At the PBEsol level, V$_{2}$Se$_{5}$ (Cmmm) shows an enthalpy of formation of -0.28 eV per atom.
According to PBE+U, KAlCrO4 (Imm2) has an enthalpy of formation of -2.50 eV per atom.
At the SevenNet-0 (machine-learned potential) level, Gd$_{2}$AuBi$_{4}$ (P$\bar{4}$m2) shows an enthalpy of formation of -0.61 eV per atom.
At the WC level, ordered ZnSe$_{0.8}$Te$_{0.2}$ (I$\bar{4}$m2) (remark: doubtful: it includes the strain energy of another functional's geometry) shows an enthalpy of formation of -0.58 eV per atom.
According to LDA, ordered Sn$_{0.25}$Ge$_{0.75}$Se$_{0.5}$Te$_{0.5}$ (Pm) has an enthalpy of formation of -0.21 eV per atom.
Experiment gives AgTlSe (Pnma) a formation enthalpy of -74.3 kJ/mol (298 K, EMF). According to PET-OMat-S (machine-learned potential), AgTlSe (Pnma) has an enthalpy of formation of -0.25 eV per atom.
According to PET-OMat-S (machine-learned potential), Pt4AgAuIn2 (P4/mmm) has an enthalpy of formation of -0.32 eV per atom.
According to LDA, ordered InP$_{0.4}$As$_{0.4}$Sb$_{0.2}$ (Imm2) has an enthalpy of formation of -0.16 eV per atom.
At the rev-vdW-DF2 level, GeSnC2 (P-6m2) shows an enthalpy of formation of 1.20 eV per atom.
According to PBE, ScPb$_{2}$TaO$_{6}$ (Amm2) has an enthalpy of formation of -2.35 eV per atom.
According to PBE+U, Gd$_{2}$Ni$_{5}$Si$_{4}$ (C2/m) has an enthalpy of formation of -0.73 eV per atom.
At the RPBE level, YAl$_{3}$N$_{4}$ (Cmmm) (remark: doubtful: it includes the strain energy of another functional's geometry) shows an enthalpy of formation of -0.91 eV per atom.
According to r2SCAN+rVV10, GeBi$_{3}$SbSe$_{7}$ (P3m1) (remark: doubtful: it includes the strain energy of another functional's geometry) has an enthalpy of formation of -0.36 eV per atom.
At the r2SCAN+rVV10 level, Ag2CoPb (Fm-3m) (remark: not the ground state; doubtful: it includes the strain energy of another functional's geometry) shows an enthalpy of formation of 0.40 eV per atom.
According to PBEsol, KScRu$_{2}$O$_{6}$ (Amm2) (remark: doubtful: it includes the strain energy of another functional's geometry) has an enthalpy of formation of -1.77 eV per atom.
At the AM05 level, Rb6OBr4 (R-3c) (remark: doubtful: it includes the strain energy of another functional's geometry) shows an enthalpy of formation of -1.76 eV per atom.
According to PBE, MgMn$_{3}$V$_{4}$O$_{12}$ (Im$\bar{3}$) has an enthalpy of formation of -2.08 eV per atom.
According to PBEsol, PtCoSi (Pm) has an enthalpy of formation of -0.53 eV per atom.
According to PBEsol, YGaO$_{3}$ (C2/m) has an enthalpy of formation of -2.70 eV per atom.
According to PBE+U, Sr$_{3}$Ni$_{2}$Ge$_{4}$O$_{14}$ (C2) has an enthalpy of formation of -2.27 eV per atom.
According to SevenNet-0 (machine-learned potential), Sr3HfZr2O9 (P4/mmm) has an enthalpy of formation of -3.28 eV per atom.
At the PBEsol level, GeZr3O8 (R-3m) shows an enthalpy of formation of -2.88 eV per atom.
At the r²SCAN level, Pb$_{2}$TiSnO$_{6}$ (P4/mmm) shows an enthalpy of formation of -2.07 eV per atom.
At the PET-OMat-S (machine-learned potential) level, GeSSe (P2$_{1}$/m) (remark: doubtful: it includes the strain energy of another functional's geometry) shows an enthalpy of formation of -0.13 eV per atom.
At the PBEsol level, Sc2InAlO6 (R3) (remark: doubtful: it includes the strain energy of another functional's geometry) shows an enthalpy of formation of -2.93 eV per atom.
According to PBE, BaHo$_{2}$FeS$_{5}$ (I4/mcm) has an enthalpy of formation of -1.95 eV per atom.
Experiment gives PbBi4Te7 (P-3m1) a formation enthalpy of -223 kJ/mol. At the LDA level, PbBi$_{4}$Te$_{7}$ (P$\bar{3}$m1) (remark: doubtful: it includes the strain energy of another functional's geometry) shows an enthalpy of formation of -0.26 eV per atom.
According to PBEsol, La$_{2}$MnFeSi$_{2}$ (P$\bar{4}$m2) has an enthalpy of formation of -0.56 eV per atom.
At the r²SCAN level, HfSnO4 (Cmmm) (remark: doubtful: it includes the strain energy of another functional's geometry) shows an enthalpy of formation of -2.89 eV per atom.
At the MACE-MPA-0 (machine-learned potential) level, Mn3Cu3Sn2 (P-6m2) shows an enthalpy of formation of 0.07 eV per atom.
According to PBEsol, Ti2MnRh (P4/mmm) has an enthalpy of formation of -0.65 eV per atom.
According to PBEsol, TaSb$_{2}$PO$_{10}$ (Amm2) has an enthalpy of formation of -1.76 eV per atom.